HSE06 hybrid DFT run on Al2C3N6 (space group R-3c) finished: cell volume per atom = 10.7 Å^3/atom
WC run on A15 niobium-germanium (space group Pm-3n), +1.5% uniaxial strain parallel to [001] finished: cell volume per atom = 16.7 Å^3/atom [measured: unstrained Nb3Ge (Pm-3n): volume = 17.25 Å³/atom (diffraction)]
r2SCAN meta-GGA run on K2SeI4 (space group I4/mmm) finished: cell volume per atom = 43.7 Å^3/atom
DFT-LDA run on thallium tin lead telluride (Tl2SnPbTe3) (space group Cm) finished: cell volume per atom = 32.4 Å^3/atom
SevenNet-0 (machine-learned potential) run on RbNaH2Cl4 (space group I422) finished: cell volume per atom = 23.6 Å^3/atom
r2SCAN+rVV10 run on Pt2TiSSe5 (space group P3m1) finished: cell volume per atom = 21.4 Å^3/atom
PET-OMat-S (machine-learned potential) run on BiSbSe3 (space group P21/m) finished: cell volume per atom = 31.6 Å^3/atom
PET-OMat-S (machine-learned potential) run on iron cobalt germanide (Fe2CoGe) (space group P4/mmm), (100) in-plane biaxial strain of -0.5% finished: cell volume per atom = 11.8 Å^3/atom
OFR2 run on intermetallic ZrCoZn (space group Cmcm), +1.6% uniaxial strain parallel to [001] finished: cell volume per atom = 15.0 Å^3/atom
r2SCAN meta-GGA run on GaAlAu4Mg2Ca2 (space group C222), (010) in-plane biaxial strain of -1.5% finished: cell volume per atom = 20.8 Å^3/atom
PET-OMat-S+D3(BJ) (machine-learned potential) run on CoGa2Se4 (space group I-42m) finished: cell volume per atom = 23.3 Å^3/atom
PBEsol+D3(BJ) run on barium tin lead oxide (Ba2SnPbO6) (space group C2/m), +2% uniaxial strain parallel to [100] finished: cell volume per atom = 15.0 Å^3/atom
TPSS run on NiIrY2B2N2 (space group P-4m2) finished: cell volume per atom = 12.1 Å^3/atom
r2SCAN meta-GGA run on intermetallic HfTiNb8 (space group Cmmm) finished: cell volume per atom = 18.3 Å^3/atom
r2SCAN meta-GGA run on intermetallic V4Mo (space group R-3m), at 8 gigapascals finished: cell volume per atom = 13.2 Å^3/atom
DFT-LDA run on sodium yttrium bismuth oxide (Na2YBiO4) (space group P2/m), at 7.5 gigapascals finished: cell volume per atom = 12.7 Å^3/atom
r2SCAN+rVV10 run on manganese beryllium zinc oxide (MnBeZn2O4) (space group I-42m) finished: cell volume per atom = 10.5 Å^3/atom
PET-OMAD-S+D3(BJ) (machine-learned potential) run on Al2Te2ClBr (space group Cm) finished: cell volume per atom = 28.6 Å^3/atom
r2SCAN meta-GGA run on intermetallic Ca2Pt3Sn (space group R-3m) finished: cell volume per atom = 19.9 Å^3/atom
MS1 run on Mg2Si2P3Bi (space group C2) finished: cell volume per atom = 23.3 Å^3/atom
r2SCAN+SOC run on intermetallic ZrAuHg4 (space group P6/mmm) finished: cell volume per atom = 20.7 Å^3/atom
DFT (PBEsol) run on Bi2ScSbS6 (space group P1), -1.2% uniaxial strain parallel to [001] finished: cell volume per atom = 25.3 Å^3/atom
r2SCAN meta-GGA run on AlB4N5 (space group I-4m2), at 7.5 gigapascals finished: cell volume per atom = 6.6 Å^3/atom
DFT (PBEsol) run on Heusler MnCo2Si (space group Fm-3m), -1% biaxial strain in the (001) plane finished: cell volume per atom = 10.7 Å^3/atom [measured: unstrained MnCo2Si (Fm-3m): volume = 11.09 Å³/atom (diffraction)]